DFT results

Within SevenNet-0 (machine-learned potential), CoAuSn8 in C222 is found to have a frequency of the lowest Γ-point optical mode (negative values denote imaginary frequencies) of 28.76 1/cm.
Within DFT (LDA), cubic NbN is found to have a D(E) averaged from about 0.2 eV below to about 0.2 eV above E_F of 0.471 states/eV per atom and a mean carrier speed at the Fermi energy of 8.558 10⁵ m/s.
AuCu3-type ScIn3 (under uniaxial strain of -3.6% in the [111] direction) was studied in DFT (PBEsol) (remark: without LO-TO splitting), where its highest Γ-point phonon frequency equals 210 1/cm.
In3Se2S in Cm was studied in PBE+D3(BJ), where its cell volume per atom equals 28 Å³ per atom.
TiNbAlC in P-3m1 was studied in PW91, where its D(E) averaged from about 0.2 eV below to about 0.2 eV above E_F equals 0.316 states/eV per atom.
HfN in Fm-3m (at the lattice parameters of InN) was studied in PW91, where its D(E) averaged from about 0.2 eV below to about 0.2 eV above E_F equals 0.356 states/eV per atom, its mean carrier speed at the Fermi energy equals 9.618 10⁵ m/s, its Voigt–Reuss–Hill shear modulus equals 108.1 GPa, its Hill-averaged Young's modulus equals 265.5 GPa, its elastic modulus C11 equals 333.0 GPa and its elastic modulus C12 equals 77.74 GPa. Experiment gives unstrained HfN (Fm-3m) a C12 of 119 GPa (295 K, neutron scattering). Experiment gives unstrained HfN (cubic, Fm-3m) a shear modulus of 202 GPa. Experiment gives unstrained HfN (rock salt, Fm-3m) a Young's modulus of 411 GPa and a C11 of 679 GPa.
Within DFT (PBEsol), Ta2WC3 in C2/m (under uniaxial strain of -1.2% in the [010] direction) is found to have a D(E) averaged from about 0.4 eV below to about 0.4 eV above E_F of 0.360 states/eV per atom and a uniaxial stress (tension positive) of -5.481 GPa.
Ti4WCN4 in P3m1 was studied in DFT (LDA) (remark: doubtful), where its cell volume per atom equals 10 Å³ per atom.
InBN2 in Cm was studied in DFT (PBE), where its cell volume per atom equals 10 Å³ per atom.
Within DFT (PBEsol), GaSbSTe2 in R3m is found to have a formation enthalpy of 0.0 eV/atom.
Within MACE-MPA-0 (machine-learned potential), Sc3Ga2Al3N8 in Pm is found to have a bulk modulus B of 152 GPa.
Within DFT (r2SCAN), In6P5As in P3m1 is found to have a conduction-band effective mass of 0.07 m₀.